DFT results

According to DFT-r2SCAN, B2 RuTi in Pm-3m (uniaxially strained by +3% along [001]) (remark: without LO-TO splitting) has an ω_max(Γ) of 222 1/cm.
According to DFT-PBE, ZrW4Ti3Si8 in Pm has a formation enthalpy of -0.37 eV per atom.
According to MACE-MPA-0 (machine-learned potential), Cu in I4/mmm has a cell volume per atom of 12.1 Å³/atom. As measured, Cu (Fm-3m) has a volume of 11.83 Å³/atom (diffraction).
According to HSEsol, ordered Hf0.5Zr0.5O2 in P-4m2 has a computed band gap of 5.84 eV.
According to revPBE, TlYSSe in R3m has a reciprocal of the direction-averaged inverse hole effective mass of 0.318 m₀.
At the LAK level, TiO2 in Fd-3m (+1.2% biaxial strain parallel to (001)) (remark: doubtful) shows a reciprocal of the direction-averaged inverse hole effective mass of 1.367 m₀. Experimentally, unstrained TiO2 (anatase, I41/amd) has a hole mass of 0.8 m_e (298 K).
At the PW91 level, TiZrHf2O8 in P-42m (-2.4% biaxial strain parallel to (001)) shows a cell volume per atom of 10.7 Å³/atom.
According to SevenNet-l3i5 (machine-learned potential), ScNaO2 in I41/amd (under an applied pressure of 3 GPa) has a cell volume per atom of 11.4 Å³/atom. Experimentally, ScNaO2 (R-3m) at ambient pressure has a volume of 11.77 Å³/atom (diffraction).
According to DFT-r2SCAN, ordered Cd0.5Zn0.5O in R3m (+3% biaxial strain parallel to (10-10)) has a strain energy of 11.65 meV/atom and an average in-plane stress (σxx + σyy)/2 (tensile > 0) of 4.554 GPa.
According to PET-OMat-S (machine-learned potential), InSr2SbN4 in C2/m has a cell volume per atom of 14.9 Å³/atom.
According to BLYP, Ru4Mo3Ti in Cmmm has a density of states N(E) averaged over approximately EF ± 0.2 eV of 0.624 states/eV per atom.
According to DFT-PBEsol, ordered Mg0.5Zn0.5O in R3m has a formation enthalpy of -2.09 eV per atom.
At the DFT-PBE level, PbS2 in I4/mcm (+0.5% biaxial strain parallel to (100)) shows a strain energy of 0.204 meV/atom and an average in-plane stress (σxx + σyy)/2 (tensile > 0) of 0.266 GPa.
According to GFN1-xTB (tight binding), HfSi4C5 in R3m has a cell volume per atom of 12.3 Å³/atom.
According to rev-vdW-DF2, ordered GeS0.5Se0.5 in R-3m has a bulk modulus B of 60 GPa.
According to DFT-PBEsol, ordered In0.5Al0.5N in P3m1 (remark: without LO-TO splitting) has an ω_max(Γ) of 707 1/cm.
At the PET-OMat-S (machine-learned potential) level, Cd2ZnS2Se in Imm2 (+3% uniaxial strain along [100], other dimensions held) shows a strain energy of 5.864 meV/atom and a σ (uniaxial, tension positive) of 2.421 GPa.
At the MACE-MPA-0+D3(BJ) (machine-learned potential) level, Sn3TiS3Se5 in P3m1 shows a lowest Γ-point phonon frequency excluding acoustic modes (imaginary reported as negative) of 14.51 1/cm.
At the DFT-PBE level, ordered Ge0.5Si0.5O2 in C2 (uniaxially strained by +2.4% along [100]) shows a strain energy of 1.418 meV/atom and a σ (uniaxial, tension positive) of 1.294 GPa.
According to PET-OMAD-S (machine-learned potential), WHfO5 in Pmn21 (uniaxially strained by -0.5% along [001]) has a strain energy of 0.231 meV/atom and a σ (uniaxial, tension positive) of -0.996 GPa.
At the PBE+D3(BJ) level, Bi2Sb2S3Se3 in R3m shows a cell volume per atom of 25.9 Å³/atom.
At the GFN1-xTB (tight binding) level, GeSnSi4N8 in P1 (uniaxially strained by +2.4% along [100]) shows a strain energy of 4.596 meV/atom and a σ (uniaxial, tension positive) of 5.501 GPa.
According to PET-OMat-S+D3(BJ) (machine-learned potential), Cs4MnAs2Cl12 in R-3m (remark: without LO-TO splitting) has an ω_max(Γ) of 317 1/cm.
According to PBE+D3(BJ), HgCdSeTe in P3m1 (uniaxially strained by -1% along [0001]) has a lowest Γ-point phonon frequency excluding acoustic modes (imaginary reported as negative) of 19.29 1/cm.